La2NiZnS6 (space group R-3), +1% biaxial strain in the (0001) plane / SevenNet-0 (machine-learned potential) / volume 20.1 Å³/atom
zinc germanium diarsenide (space group P$\bar{4}$m2) / PBE+D3(BJ) / volume 22.8 Å³/atom [measured: ZnGeAs2 (I-42d): volume 22.40 Å³/atom (diffraction)]
PbBiGaTe4 (space group I-4m2) / DFT-PBEsol / volume 33.1 Å³/atom
Ge$_{3}$C (space group P$\bar{4}$m2), biaxially strained by +2.4% in the (110) plane / MACE-MPA-0 (machine-learned potential) / volume 17.2 Å³/atom
rhombohedral molybdenum(IV) sulfide, -1% axial strain in the [0001] direction / DFT (LDA) / volume 16.7 Å³/atom [measured: unstrained MoS2 (R3m): volume 17.68 Å³/atom (diffraction)]
CaCu5-type YCo$_{5}$, biaxially strained by -1% in the (10$\bar{1}$0) plane / MACE-MPA-0 (machine-learned potential) / volume 13.7 Å³/atom [measured: unstrained YCo5 (P6/mmm): volume 14.02 Å³/atom (diffraction)]
WGeSn (space group C2/m) / DFT (r2SCAN) / volume 17.3 Å³/atom
Li$_{2}$SnMoO$_{6}$ (space group R3) / AM05 / volume 11.5 Å³/atom
AlCu (space group P$\bar{6}$m2) / DFT-PBEsol / volume 13.3 Å³/atom [measured: AlCu (C2/m): volume 14.03 Å³/atom (diffraction)]
HfPtSi (space group Pnma), +1.5% biaxial strain in the (001) plane / AM05 / volume 16.1 Å³/atom [measured: unstrained HfPtSi (Pnma): volume 15.91 Å³/atom (diffraction)]
MnFeCo$_{2}$ (space group P4mm), +0.5% axial strain in the [100] direction / DFT-PBEsol (remark: doubtful) / volume 10.3 Å³/atom
rock-salt CdS (space group Fm-3m) / DFT-PBEsol / volume 19.8 Å³/atom [measured: CdS (F-43m): volume 24.81 Å³/atom (diffraction)]
wurtzite indium monophosphide, under 0.5 GPa pressure / rSCAN / volume 25.4 Å³/atom [measured: InP (F-43m) at ambient pressure: volume 25.03 Å³/atom (diffraction)]
Ca$_{2}$VN$_{3}$ (space group C2/c), under 4 GPa pressure / DFT-PBEsol / volume 13.2 Å³/atom [measured: Ca2VN3 (C2/c) at ambient pressure: volume 14.09 Å³/atom (293 K, diffraction)]
Mo2Si3Ge (space group Amm2) / AM05 / volume 13.6 Å³/atom
Ni$_{9}$In$_{3}$C (space group P4/mmm) / MACE-MPA-0 (machine-learned potential) / volume 12.5 Å³/atom
Sc$_{2}$InN$_{3}$ (space group P4/mmm) / DFT (r2SCAN) / volume 11.8 Å³/atom
AlB3As4 (space group P-43m) / MACE-MPA-0 (machine-learned potential) / volume 16.0 Å³/atom
rock-salt rubidium chloride / SevenNet-0 (machine-learned potential) / volume 37.8 Å³/atom [measured: volume 35.60 Å³/atom (diffraction)]
HfGe$_{2}$SiO$_{8}$ (space group Pmmm), under 7.5 GPa pressure / DFT-PBEsol / volume 9.6 Å³/atom
LuFe$_{6}$Ge$_{3}$Si$_{3}$ (space group P$\bar{6}$m2), nonmagnetic calculation / DFT-PBEsol / volume 12.6 Å³/atom
zinc blende ZnS (space group F$\bar{4}$3m) / DFT-PBEsol / volume 19.4 Å³/atom [measured: volume 19.84 Å³/atom (diffraction)]
CuTe2I (space group P21/c) / r²SCAN+D3(BJ) / volume 31.4 Å³/atom [measured: volume 30.99 Å³/atom (diffraction)]
Ga$_{2}$AlN$_{2}$P (space group P3m1) / PET-MAD-S 1.6 (machine-learned potential) / volume 13.6 Å³/atom
wurtzite aluminium antimonide (space group P6$_{3}$mc) / PET-OMAD-S (machine-learned potential) / volume 29.1 Å³/atom [measured: AlSb (F-43m): volume 28.86 Å³/atom (diffraction)]
BaPbTi$_{2}$O$_{6}$ (space group Amm2), biaxially strained by -1.5% in the (001) plane / PET-OMAD-S+D3(BJ) (machine-learned potential) / volume 12.0 Å³/atom
Cr$_{3}$Ru$_{3}$P$_{2}$ (space group Pm), biaxially strained by +1% in the (010) plane / DFT-PBEsol / volume 12.5 Å³/atom
BiCuSeO (space group P4/nmm), biaxially strained by -3% in the (110) plane / vdW-DF / volume 18.4 Å³/atom
Ti$_{2}$CN (space group P4/mmm), biaxially strained by +1.5% in the (100) plane / DFT-PBEsol / volume 9.8 Å³/atom
ordered MgHf$_{0.5}$Zr$_{0.5}$O$_{3}$ (space group P4/mmm) / MACE-MPA-0 (machine-learned potential) / volume 13.7 Å³/atom
WAs2 (space group C2/m), -1.6% biaxial strain in the (010) plane / PET-OMat-S (machine-learned potential) / volume 17.1 Å³/atom
Ge$_{5}$Si$_{9}$ (space group R3m), biaxially strained by -3% in the (10$\bar{1}$0) plane / Tersoff (force field) / volume 20.0 Å³/atom